Computed values

Task: estimate the DFT (PBE) result for CsAuSe (space group Cmcm) (+1.2% uniaxial strain along [100]).
Answer: average ε_∞ 4.277 and zero-frequency electronic refractive index (directional average) 2.068

Task: estimate the DFT (PBEsol) result for L12 HfRh3.
Answer: frequency of the lowest Γ-point optical mode (negative values denote imaginary frequencies) 137.0 1/cm

Task: estimate the PBE+D3(BJ) result for Bi2Sb2Se3Te3 (space group Cm) (under uniaxial strain of -2% in the [010] direction).
Answer: average volume per atom 29.7 Å3/atom

Q: What does revPBE give for TiVO4 (space group P-421m)?
A: The near-Fermi-level density of states (DOS, window half-width ≈ 0.4 eV) is 0.373 states/eV per atom, the degree of spin polarisation around E_F is 92.53 % and the largest on-site spin moment is 0.925 μB.

Q: What does DFT (PBEsol) give for Pb4Te2SeS (space group Cm)?
A: The average volume per atom is 29.4 Å3/atom.

Q: What does DFT (PBE) give for KLi6BiO6 (space group R-3m) (under uniaxial strain of +0.5% in the [1-100] direction)?
A: The directional harmonic mean hole mass ⟨1/m_h*⟩⁻¹ is 1.734 m_e, the total energy per atom referenced to zero strain is 0.056 meV per atom and the uniaxial stress (+ tensile, − compressive) is 0.491 GPa.

Q: What does SCAN give for LaB2 (space group I4/mmm) (lattice parameters set to LaC2 values)?
A: The near-Fermi-level density of states (DOS, window half-width ≈ 0.2 eV) is 0.410 states/eV per atom and the average band velocity magnitude at E_F is 7.144 10⁵ m/s.

Task: estimate the SevenNet-l3i5 (machine-learned potential) result for Hf3TiS8 (space group I-42m).
Answer: average volume per atom 20.3 Å3/atom

Measurements on unstrained ZnO (zinc blende, F-43m) find a band gap of 3.27 eV.
Q: What does GW (G0W0@PBE) give for ZnO (zinc(II) oxide) (space group F-43m) (under uniaxial strain of -0.8% in the [111] direction)?
A: The calculated band gap E_g is 1.67 eV.

Task: estimate the DFT (PBEsol) result for Cd2ZnSeTe2 (space group Imm2) (+3% biaxial strain in (100), no Poisson relaxation) (remark: doubtful: the gap is so narrow that the bands may be inverted).
Answer: conduction-band effective mass 0.04 m_e

Q: What does r²SCAN+rVV10 give for CsCl-type LaAg (space group Pm-3m)?
A: The near-Fermi-level density of states (DOS, window half-width ≈ 0.2 eV) is 0.860 states/eV per atom and the average band velocity magnitude at E_F is 5.297 10⁵ m/s.

Q: What does DFT (LDA) give for a sheet of Pt3TeS2Se3 (+2% biaxial strain in its plane)?
A: The E_vac − E_CBM is 4.60 eV.

Task: estimate the PET-OMat-S (machine-learned potential) result for TiWO5 (space group I4mm).
Answer: average volume per atom 18.0 Å3/atom

Q: What does DFT (PBEsol) give for SrFe2ZrO6 (space group P4/mmm) (at 12 GPa)?
A: The near-Fermi-level density of states (DOS, window half-width ≈ 0.2 eV) is 0.535 states/eV per atom, the degree of spin polarisation around E_F is -56.79 % and the largest on-site spin moment is 1.439 μB.

Task: estimate the DFT (PBE) result for Sn2SiGeO8 (space group Immm) (biaxial ε_∥ = +2%, (001) plane).
Answer: frequency of the lowest Γ-point optical mode (negative values denote imaginary frequencies) 105.7 1/cm

Task: estimate the DFT (LDA) result for Fe3Co4 (space group R-3m).
Answer: lattice parameter a 2.383 Å, lattice constant c 40.94 Å, ρ_calc 9.981 g cm⁻³ and average distance from each atom to its closest neighbor 2.372 Å

Q: What does DFT (LDA) give for Ni3Sn2Sb2 (space group C2/m) (under uniaxial strain of +3% in the [001] direction)?
A: The calculated band gap E_g is 0.00 eV.

Q: What does PET-OMAD-S (machine-learned potential) give for Sc2Y2Al3N7 (space group Cm)?
A: The average volume per atom is 11.3 Å3/atom.

Task: estimate the RPBE result for a sheet of SnSTe.
Answer: near-Fermi-level density of states (DOS, window half-width ≈ 0.2 eV) 0.379 states/eV per atom

Q: What does LAK give for ZrTi2Ta2N5 (space group R3m)?
A: The near-Fermi-level density of states (DOS, window half-width ≈ 0.2 eV) is 0.408 states/eV per atom.

Q: What does DFT (PBE) give for MgZnO2 (space group P3m1) (under uniaxial strain of +3.6% in the [0001] direction)?
A: The average volume per atom is 12.5 Å3/atom.

Q: What does MACE-MPA-0 (machine-learned potential) give for PbZnSSe (space group P3m1) (remark: doubtful: the cell is unstable against strain in DFT)?
A: The elastic stiffness constant C11 is 61.53 GPa, the elastic stiffness constant C12 is 25.30 GPa, the elastic stiffness constant C13 is 13.10 GPa, the elastic stiffness constant C33 is 33.93 GPa and the elastic stiffness constant C44 is -8.88 GPa.

Q: What does PET-MAD-S 1.6 (machine-learned potential) give for CsScCl4 (space group P42/nmc)?
A: The average volume per atom is 38.4 Å3/atom.

Task: estimate the DFT (PBEsol) result for PdAs2 (palladium diarsenide) (space group C2/c).
Answer: average As-site bond length (4 nearest neighbors) 2.447 Å

Q: What does PBE+U give for Li4TaFe3O8 (space group P2)?
A: The largest on-site spin moment is 4.270 μB.

Q: What does DFT (PBEsol) give for GeSiO4 (space group P321) (at 6 GPa)?
A: The directional harmonic mean hole mass ⟨1/m_h*⟩⁻¹ is 1.893 m_e.

Q: What does hybrid DFT (HSE06) give for LiScCoH5 (space group P4/nmm) (remark: doubtful: the step to a band edge, which was taken from another method's bands, may not hold here)?
A: The calculated band gap E_g is 1.30 eV.

Task: estimate the HSE06@PBE result for HgZnS2 (space group P63mc).
Answer: calculated minimum vertical band gap 1.442 eV

Task: estimate the DFT (PBEsol) result for ZrTiVN3 (space group P3m1).
Answer: average volume per atom 9.8 Å3/atom

Q: What does DFT (PBEsol) give for NbCrN2 (space group P4/mmm)?
A: The lattice parameter a is 3.024 Å, the lattice constant c is 4.225 Å, the ρ_calc is 7.432 g cm⁻³, the average distance from each atom to its closest neighbor is 2.113 Å, the shortest Nb–neighbor distance in the first coordination shell is 2.113 Å and the longest Nb bond length in the first coordination shell is 2.138 Å.

As measured, InCrO3 (Pnma) has an ordered moment of 2.5 μB (for Cr, at 1.5 K, by neutron diffraction, on a polycrystal).
Q: What does hybrid DFT (HSE06) give for InCrO3 (space group R3c)?
A: The largest on-site spin moment is 2.892 μB.

Q: What does r²SCAN+rVV10 give for ScB7N8 (space group Cm) (remark: doubtful)?
A: The directional harmonic mean hole mass ⟨1/m_h*⟩⁻¹ is 1.657 m_e.